Ag4TiS4 in I-42m, No. 121 | PBEsol | a-axis length: 5.900 Å | c-axis lattice parameter: 10.83 Å | theoretical density: 5.355 g cm⁻³ | mean nearest-neighbour distance: 2.398 Å | average distance from S to its 5 nearest neighbors: 2.467 Å
PtSe2, sheet, two layers, parallel, Se over Pt | PBE+D3(BJ) | a-axis length: 3.705 Å | mean nearest-neighbour distance: 2.516 Å | z_max − z_min of the atomic positions: 8.235 Å | distance between the centres of the two layers: 5.579 Å
InGaSTe, two-dimensional (2D) nanosheet, two monolayers in the same orientation, sulfur above gallium | PBE+D3(BJ) | a-axis length: 3.988 Å | mean nearest-neighbour distance: 2.600 Å | z_max − z_min of the atomic positions: 13.21 Å | distance between the centres of the two layers: 8.136 Å
titanium monoselenide in Pnma, No. 62 | PBEsol | a-axis length: 6.395 Å | cell length b: 3.407 Å | c-axis lattice parameter: 6.169 Å | theoretical density: 6.269 g cm⁻³ | mean nearest-neighbour distance: 2.511 Å | average distance from Se to its 6 nearest neighbors: 2.600 Å; vs measured: a = 6.462, b = 3.494, c = 6.222 Å (X-ray diffraction, on the paper's own axes)
InGaSb2 in C222, No. 21 | r2SCAN | a-axis length: 3.161 Å | cell length b: 8.025 Å | c-axis lattice parameter: 8.064 Å | theoretical density: 6.949 g cm⁻³ | mean nearest-neighbour distance: 2.904 Å | average distance from In to its 6 nearest neighbors: 3.090 Å
tantalum(IV) sulfide, two-dimensional (2D) nanosheet, bilayer, 180° twist, S on top of S | r2SCAN+D3(BJ) | a-axis length: 3.368 Å | mean nearest-neighbour distance: 2.466 Å | z_max − z_min of the atomic positions: 9.503 Å | distance between the centres of the two layers: 6.466 Å
GeSb2S4, two-dimensional (2D) nanosheet, two monolayers in the same orientation, sulfur above antimony | rev-vdW-DF2 | a-axis length: 3.847 Å | mean nearest-neighbour distance: 2.657 Å | z_max − z_min of the atomic positions: 22.99 Å | distance between the centres of the two layers: 12.96 Å
ScSbSeTe2, two-dimensional (2D) nanosheet | PBE+D3(BJ) | a-axis length: 4.064 Å | mean nearest-neighbour distance: 2.877 Å | z_max − z_min of the atomic positions: 6.881 Å
Ga2NAs in P3m1 | PBEsol | a-axis length: 3.571 Å | c-axis lattice parameter: 6.024 Å | theoretical density: 5.700 g cm⁻³ | mean nearest-neighbour distance: 2.090 Å | mean nearest-neighbour distance of Ga: 2.035 Å
YTlOSe in Pmm2 | PBE | a-axis length: 3.818 Å | cell length b: 4.628 Å | c-axis lattice parameter: 6.710 Å | theoretical density: 5.438 g cm⁻³ | mean nearest-neighbour distance: 2.503 Å | average distance from Tl to its 4 nearest neighbors: 2.991 Å
Ti2Ta2Si3Ge in Pm, No. 6 | PBE | a-axis length: 4.741 Å | cell length b: 3.463 Å | c-axis lattice parameter: 7.753 Å | theoretical density: 8.018 g cm⁻³ | mean nearest-neighbour distance: 2.591 Å | conventional-cell β: 90.08 degrees
bismuth(III) sulfide, two-dimensional (2D) nanosheet | PBE+D3(BJ) | a-axis length: 3.995 Å | mean nearest-neighbour distance: 2.776 Å | z_max − z_min of the atomic positions: 6.644 Å
BiSbSe3, two-dimensional (2D) nanosheet, bilayer, 180° twist, Se on top of Sb | r2SCAN+D3(BJ) | a-axis length: 4.073 Å | mean nearest-neighbour distance: 2.854 Å | z_max − z_min of the atomic positions: 16.74 Å | distance between the centres of the two layers: 9.808 Å
ErSc in P-6m2 | PBEsol | a-axis length: 3.356 Å | c-axis lattice parameter: 5.394 Å | theoretical density: 6.698 g cm⁻³ | mean nearest-neighbour distance: 3.321 Å | average distance from Er to its 12 nearest neighbors: 3.338 Å
Ta2MoCo in Fm-3m, No. 225 | PBE | a-axis length: 6.312 Å | theoretical density: 13.65 g cm⁻³ | mean nearest-neighbour distance: 2.733 Å | average distance from Mo to its 8 nearest neighbors: 2.733 Å
TaSTe, sheet, two layers, parallel, S over Ta | PBE+D3(BJ) | a-axis length: 3.481 Å | mean nearest-neighbour distance: 2.577 Å | z_max − z_min of the atomic positions: 9.778 Å | distance between the centres of the two layers: 6.401 Å
titanium diselenide, two-dimensional (2D) nanosheet, bilayer, 180° twist, Se on top of Ti | PBE+D3(BJ) | a-axis length: 3.476 Å | mean nearest-neighbour distance: 2.545 Å | z_max − z_min of the atomic positions: 9.218 Å | distance between the centres of the two layers: 6.080 Å
NbSiC2 in P63mc | PBEsol | a-axis length: 3.184 Å | c-axis lattice parameter: 11.06 Å | theoretical density: 4.958 g cm⁻³ | mean nearest-neighbour distance: 1.953 Å | average distance from Nb to its 4 nearest neighbors: 2.072 Å
tungsten diselenide, two-dimensional (2D) nanosheet, bilayer, 180° twist, Se on top of Se | PBE+D3(BJ) | a-axis length: 3.280 Å | mean nearest-neighbour distance: 2.536 Å | z_max − z_min of the atomic positions: 10.36 Å | distance between the centres of the two layers: 6.988 Å
Ge2P2Te, sheet | PBE+D3(BJ) | a-axis length: 3.607 Å | mean nearest-neighbour distance: 2.428 Å | z_max − z_min of the atomic positions: 7.708 Å
BaFCl in P4/nmm, No. 129 | PBEsol | a-axis length: 4.341 Å | c-axis lattice parameter: 7.158 Å | theoretical density: 4.722 g cm⁻³ | mean nearest-neighbour distance: 2.803 Å | average distance from Cl to its 9 nearest neighbors: 3.272 Å; vs measured: a = 4.39, c = 7.23 Å (E0_1 type), density 4.51 g/cm³ (tetragonal, 291 K)
InS, sheet, two layers, turned 180°, S over a hollow | PBE+D3(BJ) | a-axis length: 3.875 Å | mean nearest-neighbour distance: 2.534 Å | z_max − z_min of the atomic positions: 13.20 Å | distance between the centres of the two layers: 8.016 Å
SnHfO4 in Cmmm, No. 65 | PBE | a-axis length: 6.847 Å | cell length b: 6.897 Å | c-axis lattice parameter: 3.223 Å | theoretical density: 7.882 g cm⁻³ | mean nearest-neighbour distance: 2.093 Å | average distance from Sn to its 6 nearest neighbors: 2.100 Å
InGaO2, two-dimensional (2D) nanosheet, bilayer, 180° twist, O on top of In | PBE+D3(BJ) (remark: doubtful) | a-axis length: 3.306 Å | z_max − z_min of the atomic positions: 10.20 Å | distance between the centres of the two layers: 6.056 Å
alpha-zirconium | PBEsol | a-axis length: 3.179 Å | c-axis lattice parameter: 5.112 Å | theoretical density: 6.770 g cm⁻³ | mean nearest-neighbour distance: 3.147 Å | average distance from Zr to its 12 nearest neighbors: 3.163 Å; vs measured: a = 3.23, c = 5.14 Å (hcp, 298 K), density 6.57 g/cm³ (hcp, 293 K)
gold | PBEsol | a-axis length: 4.080 Å | theoretical density: 19.26 g cm⁻³ | mean nearest-neighbour distance: 2.885 Å | average distance from Au to its 12 nearest neighbors: 2.885 Å; vs measured: a = 4.079 Å (fcc, 298 K, X-ray diffraction), density 19.3 g/cm³ (native gold)
Ti4CN3 in Cmmm, No. 65 | PBEsol | a-axis length: 5.984 Å | cell length b: 8.458 Å | c-axis lattice parameter: 2.986 Å | theoretical density: 5.394 g cm⁻³ | mean nearest-neighbour distance: 2.107 Å | average distance from Ti to its 6 nearest neighbors: 2.114 Å
BaAl4 in I4/mmm | PBEsol | a-axis length: 4.519 Å | c-axis lattice parameter: 11.22 Å | theoretical density: 3.554 g cm⁻³ | mean nearest-neighbour distance: 2.834 Å | average distance from Al to its 4 nearest neighbors: 2.694 Å; vs measured: a = 4.566, c = 11.278 Å (body-centred tetragonal BaAl4 type), density 3.54 g/cm³ (X-ray density)
cobalt ditelluride, two-dimensional (2D) nanosheet, two monolayers in the same orientation, tellurium above cobalt | rev-vdW-DF2 | a-axis length: 3.651 Å | mean nearest-neighbour distance: 2.538 Å | z_max − z_min of the atomic positions: 8.816 Å | distance between the centres of the two layers: 5.965 Å
Ni2GaAl in P4/mmm, No. 123 | PBE | a-axis length: 4.092 Å | c-axis lattice parameter: 2.929 Å | theoretical density: 7.247 g cm⁻³ | mean nearest-neighbour distance: 2.516 Å | average distance from Ga to its 8 nearest neighbors: 2.516 Å
Nb2Mo4IrPt in Pm, No. 6 | r2SCAN | a-axis length: 5.040 Å | cell length b: 5.025 Å | c-axis lattice parameter: 5.052 Å | theoretical density: 12.42 g cm⁻³ | mean nearest-neighbour distance: 2.564 Å | conventional-cell β: 90.47 degrees
HfSTe, sheet, two layers, turned 180°, Te over Te | PBE+D3(BJ) | a-axis length: 3.749 Å | mean nearest-neighbour distance: 2.653 Å | z_max − z_min of the atomic positions: 9.557 Å | distance between the centres of the two layers: 6.325 Å